Computed values

* Au6P3Te2Se [Cm]: PBEsol crystallographic density Dx 11.18 g/cm3, mean nearest-neighbor separation 2.520 angstrom, lattice constant b 10.81 angstrom, cell length c 6.504 angstrom, conventional-cell β 112.5 degrees, mean first-shell distance ⟨R⟩ for the P site 2.629 angstrom
* In4Bi3Sb [I4mm, no. 107]: PBEsol crystallographic density Dx 8.695 g/cm3, mean nearest-neighbor separation 3.066 angstrom, lattice constant a 6.875 angstrom, cell length c 9.761 angstrom, mean interatomic distance between bismuth and its 4 nearest neighbouring atoms 3.105 angstrom, mean interatomic distance between antimony and its 4 nearest neighbouring atoms 3.042 angstrom
* Ta2NbMoS8 [Pmm2]: r2SCAN+D3(BJ) crystallographic density Dx 5.826 g/cm3, mean nearest-neighbor separation 2.440 angstrom, lattice constant a 3.290 angstrom, lattice constant b 12.24 angstrom, cell length c 5.714 angstrom, ⟨d⟩ from the Mo site to its 6 NNs 2.426 angstrom
* BAlNAs [R3m]: PBEsol crystallographic density Dx 4.242 g/cm3, mean nearest-neighbor separation 1.850 angstrom, lattice constant a 2.947 angstrom, cell length c 39.59 angstrom, mean first-shell distance ⟨R⟩ for the B site 1.687 angstrom
* Pt5InP [P4/mmm]: r2SCAN crystallographic density Dx 16.88 g/cm3, mean nearest-neighbor separation 2.543 angstrom, lattice constant a 3.964 angstrom, cell length c 7.022 angstrom, ⟨d⟩ from the In site to its 12 NNs 2.854 angstrom [experiment: a = 3.95, c = 6.981 Å (powder, Rietveld refinement)]
* Li3AgBr3I [Cm, no. 8]: r2SCAN crystallographic density Dx 3.680 g/cm3, mean nearest-neighbor separation 2.584 angstrom, lattice constant a 8.614 angstrom, lattice constant b 8.607 angstrom, cell length c 7.402 angstrom, conventional-cell β 125.5 degrees
* Mg2CdZnSe2S2 [Cm, no. 8]: r2SCAN crystallographic density Dx 3.844 g/cm3, mean nearest-neighbor separation 2.454 angstrom, lattice constant a 15.11 angstrom, lattice constant b 4.076 angstrom, cell length c 7.095 angstrom, conventional-cell β 117.5 degrees
* B2 MnPd [Pm-3m, no. 221], (001) plane strained biaxially by +2.4%: r2SCAN (remark: not the ground state) crystallographic density Dx 8.855 g/cm3, mean nearest-neighbor separation 2.701 angstrom, shortest Pd–X distance (X in the first shell) 2.701 angstrom, maximum first-shell Pd–neighbour separation r_max 2.701 angstrom, strain perpendicular to the (001) plane -4.133 %